First-principles data

HSE06 predicts that a (001)-oriented film of VSr₂O₄ (roughly 13 Å in thickness, outermost Sr sites occupied by Pb) has a theoretical band gap of 0.00 eV.
vdW-DF-cx predicts that a 2D form of orthorhombic MoTiTe₄ (Pmn2₁, No. 31) (thickness 1 layer) has a theoretical band gap of 0.00 eV.
In experiments on bulk AlAs (F-43m), the band gap is 2.2 eV (298 K). PBEsol predicts that AlAs(110) surface (film thickness 16.1 Å) has a theoretical band gap of 0.91 eV.
HSE06@PBE gives rhombohedral ordered Sn₀.₅Si₀.₅C(112̄0) surface (R3m, No. 160) (film thickness 5.0 Å) a theoretical band gap of 0.79 eV.
HSE06@PBE predicts that orthorhombic GaLiSSe (Pmn2₁, No. 31) has a theoretical band gap of 1.67 eV.
In experiments on bulk GaP0.4As0.6 (alloy, F-43m), the band gap is 1.91 eV (300 K). HSE06@PBE gives orthorhombic ordered GaP₀.₄As₀.₆(100) surface (Imm2, No. 44) (film thickness 3.9 Å) (remark: doubtful: the k-points may have missed a band edge, or a crossing of bands) a theoretical band gap of 2.43 eV.
LDA predicts that a 2D form of trigonal Ge₂SbInS₅ (P3m1, No. 156) (thickness 1 layer) has a theoretical band gap of 0.87 eV.
HSE06 predicts that tetragonal ordered Hf₀.₅Zr₀.₅GeO₄ (I4̄, No. 82) has a theoretical band gap of 5.72 eV.
r²SCAN+rVV10 predicts that the (10-10) surface of Cu2InAlO4 (P-3m1) (13.5 Å film) has a theoretical band gap of 0.61 eV.
Experiment gives bulk HfO2 (amorphous) a band gap of 5.7 eV (electron energy loss spectroscopy). HSE06 predicts that the (001) surface of anatase HfO2 (I41/amd) (7.9 Å film) has a theoretical band gap of 5.23 eV.
PBE gives orthorhombic HgCd₂SeTe₂(010) surface (Imm2, No. 44) (film thickness 9.2 Å) a theoretical band gap of 0.95 eV.
HSE06@PBE predicts that monoclinic ordered Sn₀.₅Si₀.₅Ge₂N₄ (C2/m, No. 12) has a theoretical band gap of 2.71 eV.
r2SCAN predicts that a (100)-oriented film of ZnO (roughly 11 Å in thickness, outermost Zn sites occupied by Cd) has a theoretical band gap of 1.00 eV.
LDA predicts that NaBH4 (P42/nmc) has a theoretical band gap of 5.92 eV.
LDA gives tetragonal ordered In₀.₂₅Ga₀.₂₅Al₀.₅N(100) surface (I4̄, No. 82) (film thickness 4.5 Å) a theoretical band gap of 0.77 eV.
Experimentally, bulk Sb2S3 (orthorhombic) has a band gap of 1.7 eV (0 K, approximate). HSEsol predicts that a 2D form of rhombohedral Sb₂S₃ (R3̄m, No. 166) (2-layer slab) has a theoretical band gap of 0.92 eV.
PBE0@PBE gives cubic ordered Mg₀.₇₅Zn₀.₂₅O (Pm3̄m, No. 221) a theoretical band gap of 4.72 eV.
HSE06@PBE predicts that trigonal Zn₂CdS₂Se(112̄0) surface (P3m1, No. 156) (film thickness 3.9 Å) has a theoretical band gap of 3.45 eV.
GW (G0W0 from PBE) gives ScBN2 (Pmc21) a theoretical band gap of 2.58 eV.
In experiments on bulk Sb2Se3 (Pnma), the band gap is 1.18 eV (298 K). HSE06+D3(BJ) predicts that a 2D form of rhombohedral Sb₂Se₃ (2-layer slab) (remark: doubtful: the step to a band edge, which was taken from another method's bands, may not hold here) has a theoretical band gap of 0.51 eV.
LDA gives orthorhombic ordered AlP₀.₂₅Sb₀.₇₅ (Amm2, No. 38) a theoretical band gap of 0.38 eV.
PBEsol predicts that monoclinic AlInScN₃ (Cm, No. 8) has a theoretical band gap of 1.99 eV.
LDA predicts that trigonal MoW₂(101̄0) surface (P3̄m1, No. 164) (film thickness 11.5 Å) has a theoretical band gap of 0.00 eV.
Experimentally, bulk OsSi (P213) has a band gap of 0.34 eV (direct). HSE06 gives B20 OsSi(001) surface (film thickness 4.8 Å) a theoretical band gap of 0.00 eV.
As measured, In0.5Al0.5N (alloy, wurtzite, P63mc) has an optical gap of 2.56 eV (film, sputtered on sapphire, degenerate n-type 10^20-10^21 cm-3, Burstein-Moss shifted). HSE06@PBE gives tetragonal ordered In₀.₅Al₀.₅N(110) surface (I4̄2d, No. 122) (film thickness 5.0 Å) a theoretical band gap of 1.76 eV.
PBE+D4 gives orthorhombic GaIn₂NAs₂(100) surface (Imm2, No. 44) (film thickness 7.7 Å) a theoretical band gap of 0.82 eV.
PBE+D3(BJ) gives rhombohedral ordered AlTe₀.₅Se₀.₅ (R3m, No. 160) a theoretical band gap of 0.89 eV.
Experiment gives bulk ZrO2 (P21/c) a band gap of 5.5 eV. HSE06@PBE gives the (010) facet of baddeleyite (ZrO₂) (film thickness 7.9 Å) a theoretical band gap of 3.58 eV.
PBE predicts that a 2D form of BiSb₃Se₂Te₂S₂ has a theoretical band gap of 0.64 eV.
HSE03 gives rhombohedral ordered Cd₀.₅Hg₀.₅S₀.₅Se₀.₅(112̄0) surface (R3m, No. 160) (film thickness 8.5 Å) a theoretical band gap of 1.70 eV.
LDA predicts that Ge(001) surface (4.3-Å-thick slab passivated with hydrogen) has a theoretical band gap of 1.85 eV.
LAK predicts that tetragonal TiSnSr₂O₆ (P4mm, No. 99) has a theoretical band gap of 3.57 eV.